Computed values

crystal  space group  system  functional  remark  result  experiment
ordered Zr0.5Ti0.5Si2  F222  under uniaxial strain of +2% in the [001] direction  PET-MAD-S 1.6 (machine-learned potential)  -  volume per atom 15.5 Å³ per atom  -
CrHf5N6  P4/mmm  at the lattice parameters of Hf5TiN6  SCAN  -  electronic density of states near the Fermi level (within about 0.4 eV) 0.309 states/eV per atom; spin polarisation in the vicinity of the Fermi level 8.72 %; largest single-site spin moment (m_max) 2.893 Bohr magnetons  -
Sn2CGe  R3m  biaxially strained by +2.25% in the (0001) plane  revPBE  -  electronic density of states near the Fermi level (within about 0.2 eV) 0.161 states/eV per atom; average electron speed at the Fermi level 4.120 10⁵ m/s  -
Mg3ZnO4  Pmmm  -  GGA-PBEsol  -  lattice parameter a 2.993 Å; lattice constant b 4.224 Å; lattice constant c 5.973 Å; density ρ 4.448 g/cm3; mean nearest-neighbour (NN) spacing 2.104 Å; min. Zn–1NN distance 2.112 Å  -
epsilon-Fe  -  biaxially strained by +2.25% in the (10-10) plane  r²SCAN  doubtful  volume per atom 10.2 Å³ per atom  unstrained Fe (Im-3m): volume = 11.64 Å³/atom (10 K, diffraction)
ordered Sc0.75In0.25N  P4/mmm  +2% axial strain along [100] at fixed cross-section  PET-MAD-S 1.6 (machine-learned potential)  without LO-TO splitting  highest-frequency Γ mode without LO–TO splitting 623 cm^-1  -
Pd2SrAs2  P4/nmm  at the lattice parameters of SrAu2As2  GGA-PBEsol  -  calculated VBM–CBM gap 0.00 eV  unstrained Pd2SrAs2 (I4/mmm): band gap = 0 eV (a metal, no gap)
Al2AsSbO8  P222  -  SevenNet-0+D3(BJ) (machine-learned potential)  -  volume per atom 14.9 Å³ per atom  -
FeSe  P4/nmm  +3% axial strain along [110] at fixed cross-section  optB88-vdW  doubtful  electronic density of states near the Fermi level (within about 0.2 eV) 0.775 states/eV per atom; average electron speed at the Fermi level 2.305 10⁵ m/s; longitudinal stress in uniaxial tension (+) or compression (−) 4.364 GPa  -
LiMgP  Pnma  -  GGA-PBEsol  without LO-TO splitting  highest-frequency Γ mode without LO–TO splitting 429 cm^-1  -
Sb2Te3  -  freestanding sheet, in-plane strain: -0.5%, biaxial  GGA-PBE  -  E_vac − E_CBM 4.26 eV  -
ZnSiSe3  Cm  -  r2SCAN+rVV10  -  directionally averaged hole effective mass (harmonic mean) 0.535 m0  -
ordered GaSe0.25S0.75  P3m1  biaxially strained by -1.6% in the (0001) plane  PBE+D3(BJ)  -  strain along the (0001) plane normal 0.798 %  -
tetragonal TiBaO3  P4mm  under uniaxial strain of -1% in the [001] direction  GGA-PBE  without LO-TO splitting  highest-frequency Γ mode without LO–TO splitting 559 cm^-1  unstrained TiBaO3 (tetragonal perovskite, P4mm): highest zone-centre phonon = 520 cm⁻¹ (powder, 300 K, Raman spectroscopy)
Ga5N4As  R3m  -  PET-OMat-S (machine-learned potential)  -  polycrystalline shear modulus in the Voigt-Reuss-Hill approximation 63.83 GPa; Young's modulus (Voigt–Reuss–Hill average) 163.4 GPa; stiffness matrix element C11 211.3 GPa; stiffness matrix element C12 70.51 GPa; stiffness matrix element C13 76.67 GPa; stiffness matrix element C33 248.5 GPa  -
ScAlO3  P3m1  at 10 GPa  SevenNet-0 (machine-learned potential)  -  softest optical mode frequency at q = 0 (negative if unstable) 166.9 cm^-1  -
fcc Sn  -  -  r2SCAN+rVV10  -  volume per atom 26.9 Å³ per atom  Sn (I41/amd): volume = 27.05 Å³/atom (diffraction)
Al2ScYN4  Pmm2  (100) in-plane biaxial strain of -2.25%, no out-of-plane cell relaxation  GGA-PBEsol  -  directionally averaged hole effective mass (harmonic mean) 0.465 m0  -
HfTi2N3  I4/mmm  -  GGA-PBE  -  density ρ 8.387 g/cm3; mean nearest-neighbour (NN) spacing 2.109 Å; lattice parameter a 3.088 Å; lattice constant c 13.14 Å; mean Ti-site bond distance (CN = 6) 2.185 Å  -
ordered NiSi0.25Ge0.75  Pm  biaxially strained by +1.6% in the (010) plane  GGA-PBE  -  volume per atom 13.5 Å³ per atom  -
In2B3N3P2  Cm  at 5 GPa  HSE06@PBE  -  calculated VBM–CBM gap 1.22 eV  -
PbZrO3  Amm2  -  SevenNet-0 (machine-learned potential)  -  volume per atom 15.2 Å³ per atom  volume = 14.36 Å³/atom (diffraction)
ordered InTe0.5S0.5  P4/mbm  -  PET-MAD-S 1.6 (machine-learned potential)  -  volume per atom 29.5 Å³ per atom  -
Ga2InAs3  I-4m2  biaxially strained by -0.8% in the (001) plane  RPBE  without LO-TO splitting  highest-frequency Γ mode without LO–TO splitting 245 cm^-1  -
InAl5P6  Cm  -3% uniaxial strain along [010]  GFN1-xTB (tight binding)  -  volume per atom 22.0 Å³ per atom  -
ordered Hf0.5Ti0.5Ir2  F-43m  -  PET-MAD-S 1.6 (machine-learned potential)  -  softest optical mode frequency at q = 0 (negative if unstable) -107.8 cm^-1  -
BScN2  P-4m2  -  PW91  -  conduction-band effective mass 0.67 m0  -
zinc-blende InSb  -  under uniaxial strain of -1.2% in the [111] direction  GGA-PBEsol  -  volume per atom 34.5 Å³ per atom  unstrained InSb (F-43m): volume = 33.98 Å³/atom (diffraction)
CdHgZnTe3  P3m1  -  GGA-PBE  -  bulk modulus 37 GPa  -
Gd2Ru3Si5  Ibam  -  PBE+U  -  calculated gap between occupied and unoccupied bands at the sampled k-points (may overestimate the band gap, reported as 0 below 0.1 eV) 0.00 eV  -
NiPd2PtGe4  Pm  biaxially strained by -1.5% in the (001) plane  GGA-PBE  -  volume per atom 15.8 Å³ per atom  -
InSn2Cu7Ag2  P3m1  -  WC  -  formation energy per atom 0.06 eV atom⁻¹  -